First-principles data

crystal  symmetry  system  functional  remark  result  observed
monoclinic VS2O6  No. 14  -  PBE+U  -  largest on-site spin moment 1.060 μB  -
LiFeGe2O6  C2/c  -  PBE+U  -  largest on-site spin moment 4.320 μB  LiFeGe2O6 (P21/c): ordered moment 4.48 μB (for Fe, at 1.5 K, by neutron diffraction)
trigonal ZnMnSeS  No. 156  (0001)-plane biaxial strain: +0.8%  PBE  -  largest on-site spin moment 4.262 μB; energy relative to the unstrained structure 0.716 meV/atom; average in-plane stress (tensile positive) 0.773 GPa  -
H2FeO2  -  atomically thin sheet  HSE06  -  largest on-site spin moment 3.509 μB  -
shandite-type Co3Sn2S2  -  +1% equibiaxial strain in (0001), other strain components zero  PBE  -  largest on-site spin moment 0.364 μB; energy relative to the unstrained structure 2.012 meV/atom; average in-plane stress (tensile positive) 2.258 GPa  unstrained Co3Sn2S2 (rhombohedral shandite, R-3m): ordered moment 0.3 μB (for Co, earlier transport measurements as cited)
hexagonal CrWN2  No. 187  -  PBE  doubtful  largest on-site spin moment 1.371 μB  -
tetragonal NaFeBr4  No. 123  -  r2SCAN  -  largest on-site spin moment 3.774 μB  -
rhombohedral Ca2Mn5Co12  No. 166  -  PBE  -  largest on-site spin moment 1.320 μB  -
tetragonal CsLiCoF4  No. 123  at 4.5 GPa  r2SCAN  -  largest on-site spin moment 2.494 μB  -
Mn6Ni16Si7 G-phase  -  -  PBE  -  largest on-site spin moment 3.470 μB  -
monoclinic Na3MnCPO7  No. 11  +2% strain along [001], no Poisson relaxation  PBEsol  -  largest on-site spin moment 4.478 μB; energy relative to the unstrained structure 1.627 meV/atom; applied uniaxial stress (σ > 0 for tension) 2.550 GPa  -
Co2Os2O7  Fd-3m  -  r2SCAN  -  largest on-site spin moment 2.660 μB  -
tetragonal CrN (chromium(III) nitride)  No. 139  -  LDA  -  largest on-site spin moment 1.764 μB  CrN (phase not stated): ordered moment 2.36 μB (for Cr, 4.2 K, low-temperature distorted phase, neutron diffraction)
Fe2Co4InSi  R-3m  -  PBEsol  -  largest on-site spin moment 2.842 μB  -
pyrite cobalt disulphide  -  -  HSE06  -  largest on-site spin moment 1.121 μB  ordered moment 0.85 μB (for Co, neutron diffraction)
BaFe2V2O8  P1  -  r2SCAN  -  largest on-site spin moment 3.660 μB  -
double perovskite Ba2LuRuO6  -  -  revPBE  not the ground state  largest on-site spin moment 1.821 μB  ordered moment 2.06 μB (for Ru, by neutron diffraction)
Li2MnF6  P42/mnm  -  r2SCAN  -  largest on-site spin moment 2.768 μB  -
SmAsO4  I41/a  -2.4% uniaxial strain along [100]  PBEsol  -  largest on-site spin moment 4.959 μB; energy relative to the unstrained structure 2.324 meV/atom; applied uniaxial stress (σ > 0 for tension) -2.951 GPa  -
cubic ordered Os2Al0.5Ga0.5O4  No. 216  -  PBEsol  -  largest on-site spin moment 0.611 μB  -
cubic InCoF4  No. 215  -  PBEsol  -  largest on-site spin moment 2.316 μB  -
CrVO4-type iron(III) phosphate  -  (001)-plane biaxial strain: +2%  revTPSS  -  largest on-site spin moment 4.070 μB  FePO4 (Pnma): ordered moment 4.15 μB (for Fe, at 2 K, by neutron diffraction, on a powder)
rhombohedral PbMnI4  No. 166  (0001)-plane biaxial strain: +0.5%  PBE+D3(BJ)  -  largest on-site spin moment 4.477 μB; energy relative to the unstrained structure 0.234 meV/atom; average in-plane stress (tensile positive) 0.203 GPa  -
Co6CrO8  P-1  -  PBE+U  -  largest on-site spin moment 2.880 μB  -
orthorhombic Li2MnSbO4  No. 31  -  r2SCAN  -  largest on-site spin moment 4.370 μB  -
monoclinic LiCoF4  No. 14  +2% uniaxial strain parallel to [010]  mBJ  -  largest on-site spin moment 3.318 μB  unstrained LiCoF4 (P21/c): ordered moment 3.62 μB (for Co, 2 K, neutron powder diffraction)
rhombohedral ordered MnZr0.5Ti0.5O3  No. 146  +1.5% equibiaxial strain in (0001), other strain components zero  LAK  -  largest on-site spin moment 4.455 μB  -
orthorhombic MnHfO3  No. 62  -  PBE+U  -  largest on-site spin moment 4.610 μB  -
MgCo3O4  Amm2  -  PBEsol  not the ground state  largest on-site spin moment 2.496 μB  -
MnTiO2Br2  Pmm2  +2% uniaxial strain along [100]  LDA  -  largest on-site spin moment 3.899 μB; energy relative to the unstrained structure 2.901 meV/atom; applied uniaxial stress (σ > 0 for tension) 2.626 GPa  -
rhombohedral BiFeO3 (bismuth iron oxide)  No. 160  -  PBEsol  -  largest on-site spin moment 3.678 μB  BiFeO3 (R3c): ordered moment 3.8 μB (for Fe, approximate)
spinel manganese(IV) oxide  -  -  PBE+rVV10L  -  largest on-site spin moment 2.828 μB  MnO2 (P42/mnm): ordered moment 2.34 μB (for Mn)